{"formula": "monoclinic In2AlAs2Bi", "sg": "#8", "case": "lattice fixed to that of In2AlAs2Sb", "xc": "PET-OMat-S (machine-learned potential)", "remark": "without LO-TO splitting", "highest Γ-point phonon frequency [cm-1]": 336}
{"formula": "GaBr2I", "sg": "C2/m", "xc": "rev-vdW-DF2", "remark": "without LO-TO splitting", "highest Γ-point phonon frequency [cm-1]": 162}
{"formula": "BaLa2Ga3", "sg": "P4/mmm", "case": "on the lattice of CaLa2Ga3", "xc": "PBEsol", "remark": "without LO-TO splitting", "highest Γ-point phonon frequency [cm-1]": 142}
{"formula": "monoclinic lead silicide (PbSi5)", "sg": "#12", "xc": "HSE06", "remark": "without LO-TO splitting", "highest Γ-point phonon frequency [cm-1]": 508}
{"formula": "tetrataenite (FeNi)", "xc": "MACE-MPA-0 (machine-learned potential)", "remark": "without LO-TO splitting", "highest Γ-point phonon frequency [cm-1]": 251}
{"formula": "RuAl7", "sg": "P-1", "xc": "PBEsol", "remark": "without LO-TO splitting", "highest Γ-point phonon frequency [cm-1]": 380}
{"formula": "rhombohedral Ga2B5As2Sb5", "sg": "#160", "xc": "MACE-MPA-0 (machine-learned potential)", "remark": "doubtful: it relaxed to a cell whose proportions differ from the given one's by over 8%; without LO-TO splitting", "highest Γ-point phonon frequency [cm-1]": 489}
{"formula": "AgCuCdSiSe4", "sg": "I-4", "case": "+3.6% uniaxial strain along [110]", "xc": "r2SCAN", "remark": "without LO-TO splitting", "highest Γ-point phonon frequency [cm-1]": 390}
{"formula": "tetragonal intermetallic VRhZn", "sg": "#129", "case": "biaxial ε∥ = -3%, (001) plane", "xc": "HSE06", "remark": "without LO-TO splitting", "highest Γ-point phonon frequency [cm-1]": 378}
{"formula": "triclinic TiZrHfTeS5", "sg": "#1", "xc": "rVV10", "remark": "without LO-TO splitting", "highest Γ-point phonon frequency [cm-1]": 310}
{"formula": "monoclinic ordered Sr0.5Ca0.5GeSe2", "sg": "#10", "case": "biaxial ε∥ = +1.2%, (001) plane", "xc": "PBEsol", "remark": "without LO-TO splitting", "highest Γ-point phonon frequency [cm-1]": 202}
{"formula": "monoclinic lanthanum yttrium thallium sulfide (LaYTl2S4)", "sg": "#10", "case": "biaxial ε∥ = +1.6%, (001) plane", "xc": "PBEsol", "remark": "without LO-TO splitting", "highest Γ-point phonon frequency [cm-1]": 256}
{"formula": "hexagonal SiO2", "sg": "#182", "experiment": "SiO2 (P42/mnm): highest zone-centre phonon 966.2 cm⁻¹ (Raman)", "xc": "PBEsol", "remark": "without LO-TO splitting", "highest Γ-point phonon frequency [cm-1]": 1242}
{"formula": "cubic intermetallic ZrCuGa", "sg": "#216", "xc": "vdW-DF-cx", "remark": "without LO-TO splitting", "highest Γ-point phonon frequency [cm-1]": 241}
{"formula": "trigonal intermetallic Mn2NiPt9", "sg": "#164", "xc": "r2SCAN", "remark": "without LO-TO splitting", "highest Γ-point phonon frequency [cm-1]": 213}
{"formula": "CuZn2AlS4", "sg": "I-42m", "xc": "PBEsol", "remark": "without LO-TO splitting", "highest Γ-point phonon frequency [cm-1]": 430}
{"formula": "monoclinic silver bismuth oxide (AgBi3O6)", "sg": "#10", "case": "lattice fixed to that of CuBi3O6", "xc": "PBEsol", "remark": "without LO-TO splitting", "highest Γ-point phonon frequency [cm-1]": 598}
{"formula": "trigonal intermetallic IrPt2Al2", "sg": "#164", "case": "at a pressure of 10 GPa", "xc": "r2SCAN", "remark": "without LO-TO splitting", "highest Γ-point phonon frequency [cm-1]": 389}
{"formula": "tetragonal barium tantalum oxide (BaTa2O6)", "sg": "#123", "xc": "r2SCAN", "remark": "without LO-TO splitting", "highest Γ-point phonon frequency [cm-1]": 889}
{"formula": "tetragonal HfSiO4", "sg": "#141", "case": "uniaxial strain ε = +1.5% along [001]", "experiment": "unstrained HfSiO4 (I41/amd): highest zone-centre phonon 1018 cm⁻¹ (Raman spectroscopy)", "xc": "SevenNet-l3i5 (machine-learned potential)", "remark": "without LO-TO splitting", "highest Γ-point phonon frequency [cm-1]": 953}
{"formula": "In3AlP3Sb", "sg": "Pmm2", "xc": "PET-OMat-S (machine-learned potential)", "remark": "without LO-TO splitting", "highest Γ-point phonon frequency [cm-1]": 380}
{"formula": "rhombohedral magnesium indium aluminum oxide (MgInAlO4)", "sg": "#160", "case": "uniaxial strain ε = +1% along [0001]", "xc": "PBEsol", "remark": "without LO-TO splitting", "highest Γ-point phonon frequency [cm-1]": 690}
{"formula": "cubic intermetallic LiInCu4", "sg": "#216", "xc": "PBEsol", "remark": "without LO-TO splitting", "highest Γ-point phonon frequency [cm-1]": 323}
{"formula": "tetragonal SnCdNaTlS4", "sg": "#82", "xc": "HSE06", "remark": "without LO-TO splitting", "highest Γ-point phonon frequency [cm-1]": 354}